Computed values

crystal & space group & system & functional & result & experiment \\
\hline
A15 trivanadium silicide & - & uniaxial [111] strain of +0.75% & r²SCAN & cell length a 4.686 Å; density ρ 5.841 g/cc; average distance from each atom to its closest neighbor 2.412 Å; min. Si–1NN distance 2.619 Å; longest center-to-vertex distance in the Si coordination polyhedron 2.620 Å; mean ε$_{trans}$ -0.272 % & unstrained V3Si (A15, Pm-3n): density 5.67 g/cm³ (fast-neutron irradiated, hydrostatic weighing); unstrained V3Si (cubic, Pm-3n): a = 4.719 Å (single crystal, 80 K, plastically deformed under 10%, 24.9 at% Si, Kossel X-ray diffraction) \\
MoReS$_4$ & P$\bar{3}$m1 & - & r2SCAN+D3(BJ) & cell length a 3.188 Å; c-axis lattice parameter 24.23 Å; density ρ 6.392 g/cc; average distance from each atom to its closest neighbor 2.394 Å & - \\
PZT 50/50 (Pb$_2$ZrTiO$_6$) & Pmm2 & +0.75% equibiaxial strain in (001) & PBEsol & cell length a 4.042 Å; unit-cell parameter b 8.000 Å; c-axis lattice parameter 4.219 Å; density ρ 7.906 g/cc; average distance from each atom to its closest neighbor 2.040 Å; min. Zr–1NN distance 1.972 Å & - \\
Ba$_2$OTe & P4/nmm & -2% equibiaxial strain in (001) & HSE06 & cell length a 4.958 Å; c-axis lattice parameter 10.13 Å; density ρ 5.581 g/cc; average distance from each atom to its closest neighbor 2.764 Å; min. Ba–1NN distance 2.445 Å; longest center-to-vertex distance in the Ba coordination polyhedron 2.643 Å & unstrained Ba2OTe (P4/nmm): a = 5.034, c = 9.944 Å (200 K, diffraction) \\